Calculated properties

Sn2SiGe2 (R3m) by PET-OMat-S (machine-learned potential) -> formation energy 0.11 eV per atom
MgGa2SnO6 (No. 164) by r2SCAN+D3(BJ) -> electron effective mass 0.31 electron masses
FeCoPtNi (No. 47), uniaxial strain ε = +1% along [010] by GGA-PBEsol -> longest distance from Fe to its first shell of neighbours 2.587 Å, mean transverse strain -0.367 %
Ga2Al5Sb7 (No. 160) by r²SCAN -> calculated smallest direct gap 0.926 eV
MgAu8 (No. 139) by vdW-DF-cx -> calculated band gap 0.00 eV
Fe4Co2PtNi3 (No. 38), at 6 gigapascals by GGA-PBEsol -> density of states within about 0.2 eV of the Fermi level 0.814 states/eV per atom, spin polarisation near the Fermi level -32.13 %, largest spin moment on one atom 2.652 μB
HfZr3Mo2Si4 (No. 38) by r2SCAN+SOC -> density of states within about 0.4 eV of the Fermi level 0.354 states/eV per atom
YMnNiGe2 (No. 119) by PBEsol+DMFT -> largest lasting moment of a d shell in the paramagnet 2.545 μB, largest instantaneous moment of a d shell 2.968 μB
MnFeGe (P63/mmc), at 9 GPa by r²SCAN -> magnetic moment 1.80 μB per atom
SrCu3InTe4 (No. 40) by GGA-PBEsol -> formation energy -0.44 eV per atom
MoPd4Ag (No. 47), biaxially strained by +2.4% in the (010) plane, cell otherwise fixed by r²SCAN -> mean distance to the nearest neighbour 2.721 Å, shortest distance from Mo to its first shell of neighbours 2.705 Å, longest distance from Mo to its first shell of neighbours 2.831 Å
LaBiAl2O6 (No. 164) by QSGW -> onset of strong absorption (10 per μm) 6.068 eV, reflectance at 589 nm 11.71 %, refractive index at 589 nm 2.040, extinction coefficient at 589 nm 0.000, refractive index at 193 nm 2.713, extinction coefficient at 193 nm 0.520
Mg2PbCl6 (P-31m), -1.5% biaxial strain in the (0001) plane by TM -> electron effective mass 0.90 electron masses
SnClF3 (No. 63), at 3 gigapascals by r²SCAN -> electron effective mass 0.52 electron masses
C46H26Br6N8O12 (No. 2), at 2 gigapascals by rVV10 -> calculated band gap 1.20 eV
K3AlF6 (No. 87) by RPA@r2SCAN -> formation energy -3.42 eV per atom; vs observed: K3AlF6 (I41/a): formation enthalpy = -3330 kJ/mol (298 K, thermochemical tables)
CH4N2O (No. 113), at 3 gigapascals by HISS -> calculated smallest direct gap 7.639 eV, hole mass (harmonic mean over directions) 3.904 m_e; vs observed: CH4N2O (P-421m) at ambient pressure: optical gap = 6.18 eV (optical data)
In3AlP3As (No. 156), biaxially strained by -0.75% in the (0001) plane by GFN1-xTB (tight binding) -> volume 25.1 Å³ per atom
ZnS (No. 186), uniaxial strain ε = +2.4% along [11-20] by r²SCAN -> mean transverse strain -0.711 %
MgHg4S2Se3 (No. 160), biaxially strained by -0.75% in the (0001) plane by r²SCAN -> energy relative to the unstrained cell 0.866 meV/atom, mean in-plane stress, positive in tension -0.637 GPa
Ba2Cu4Sn3Bi (No. 115) by r²SCAN -> formation energy -0.34 eV per atom
In2Ga7 (No. 162) by PBEsol+D3(BJ) (remark: doubtful) -> density of states within about 0.2 eV of the Fermi level 0.331 states/eV per atom
Ni3In (No. 221), [110], [001] shear strain component = +3.6% by rVV10 -> density of states within about 0.2 eV of the Fermi level 1.016 states/eV per atom, mean Fermi velocity 2.287 10⁵ m/s, spin polarisation near the Fermi level -52.18 %, largest spin moment on one atom 0.262 μB, energy relative to the unstrained cell 4.883 meV/atom, shear stress 3.271 GPa
rhombohedral S, at 4 gigapascals by r2SCAN+D3(BJ) -> calculated band gap 1.97 eV; vs observed: S (orthorhombic, Fddd) at ambient pressure: band gap = 2.6 eV
NaLi2MoO4 (P-421m) by LAK (remark: doubtful: it includes the strain energy of another functional's geometry) -> formation energy -1.78 eV per atom
Ba2Bi2Se7 (No. 74) by r²SCAN -> volume 32.6 Å³ per atom
Fr2AgF6 (No. 225) by GGA-PBEsol -> formation energy -1.81 eV per atom
Ti4CoCu3 (I4mm), -0.8% biaxial strain in the (001) plane by GGA-PBEsol -> volume 13.5 Å³ per atom
Be2Mg3Se2Te3 (No. 160), keeping the Be2Cd3Se2Te3 lattice by HSE -> calculated band gap 2.17 eV
YMn2PbSi (No. 107) by MACE-MPA-0 (machine-learned potential) (remark: not the ground state) -> elastic constant C44 59.82 GPa, Poisson's ratio (Hill average) 0.246
NaBaTeF (P4/nmm) by RS-DDH -> calculated band gap 3.97 eV
NpPd2Si2 (I4/mmm) by LDA (remark: not the ground state) -> magnetic moment 0.73 μB per atom